Calculated properties

rhombohedral Br3CsGe by PBE → lattice constant a 8.027 Å, lattice constant c 10.277 Å; vs measured: a = 7.905, c = 9.976 Å (powder X-ray diffraction)
cubic BAs (F-43m), on the r2SCAN structure by G0W0 from r2SCAN, plus r2SCAN's shift by spin-orbit coupling → calculated least direct gap 4.09 eV; vs measured: smallest direct gap = 4.12 eV (zinc blende, 300 K, spectroscopic ellipsometry)